Computed values

formula	symmetry	case	observed	theory	remark	work function [eV]
SrPdSb(11$\bar{2}$0) slab	P6$_3$/mmc	9.0 Å slab	-	HSE06	-	4.02
Ta3Se4	P63/m	(11-20) surface, 10.0 Å film	-	r²SCAN	-	4.50
Ca2Ni2Zn	Immm	(100) surface, 4.1 Å film	-	LDA	-	3.19
VSe2	P63/mmc	sheet, 2 layers	VSe2 (P-3m1): work function = 5 eV (film, 1 layer, 300 K, synchrotron photoemission)	HSE06+D3(BJ)	doubtful	5.54
Zr$_2$IrP(010) slab	P2$_1$/m	5.7 Å slab	-	SG4	-	3.57
Ti$_2$AgCu$_3$(11$\bar{2}$0) slab	P3m1	5.4 Å slab	-	HSE06	-	3.53
ScGeO(100) slab	P4/nmm	3.7 Å slab	-	WC	doubtful	4.14
Ti$_4$MoNi(110) slab	P4/mmm	8.7 Å slab	-	WC	-	3.83
TaMo3S4Se4	-	P substituting for S (site 2 of 4) in a sheet, 1 in 12	-	PBEsol	doubtful	5.46
Ti$_2$Pd$_3$(100) slab	Cmcm	7.0 Å slab	-	vdW-DF2	-	5.15
ZrAgAl(110) slab	I4mm	10.7 Å slab	-	LDA	-	4.22
FeCo$_5$Al$_6$(010) slab	Cmmm	18.0 Å slab	-	HISS	-	4.62
KPbBi	P63mc	(11-20) surface, 9.3 Å film	-	PBEsol	doubtful	2.27
Ca$_2$Ag(100) slab	I4/mmm	7.3 Å slab	-	PBEsol	-	3.02
Nb$_2$NiGe$_2$(001) slab	C2/m	8.2 Å slab	-	vdW-DF3-opt1	-	4.27
Au$_2$Al	-	slab model of the (110) surface, film thickness ~8 Å	-	vdW-DF3-opt2	doubtful	4.87
ZrTi$_2$Se$_6$	-	two-dimensional crystal	-	PBEsol	-	5.41
MgNi	P63/mmc	(10-10) surface, 4.3 Å film	-	r2SCAN+rVV10	-	3.77
MoRu$_2$	-	slab model of the (0001) surface, film thickness ~13 Å	-	vdW-DF3-opt1	-	4.89
FeCo$_6$Ni$_2$	-	slab model of the (001) surface, ca. 10 Å thick, in the ordered crystal's own setting, outermost Co sites occupied by Pd	-	HSE06	doubtful	4.43
MoRh$_2$Zn(110) slab	P4/mmm	5.9 Å slab	-	TM	-	4.72
Zr$_2$AsN	-	slab model of the (110) surface, slab thickness ca. 8 Å, Miller indices {100} in the underlying cubic lattice, C substitution at the outermost As positions	-	r²SCAN	-	2.80
CrTaC$_2$(110) slab	P4/mmm	4.3 Å slab	-	HISS	doubtful	3.67
UPS	P4/nmm	(100) surface, 14.8 Å film	-	HSE06	doubtful	3.70
PdNi$_5$(11$\bar{2}$0) slab	P$\bar{6}$m2	6.3 Å slab	-	HISS	-	4.32
inverse Heusler Fe$_2$CoGe(110) slab	-	4.0 Å slab	-	r2SCAN+rVV10	-	4.70
HfTa3Si2	Fmm2	(110) surface, 4.4 Å film	-	r2SCAN+SOC	-	4.00
Ni3Sn-type La$_3$Al(0001) slab	-	13.4 Å slab	-	PBEsol	-	3.24
CrGe(10$\bar{1}$0) slab	P6/mmm	18.6 Å slab	-	HSE06	-	4.34
NbRu3Co2Al4	P4mm	(110) surface, 8.5 Å film	-	r²SCAN	-	4.64
SrMg$_5$In$_6$	-	slab model of the (010) surface, thickness ≈ 7 Å, indexed as {110} in the underlying tetragonal cell, Ga substituted for the outermost In	-	MGGAC	-	3.83
Nb5Pd4Au	P4/mmm	(101) surface, 11.1 Å film	-	r2SCAN+D3(BJ)	-	4.20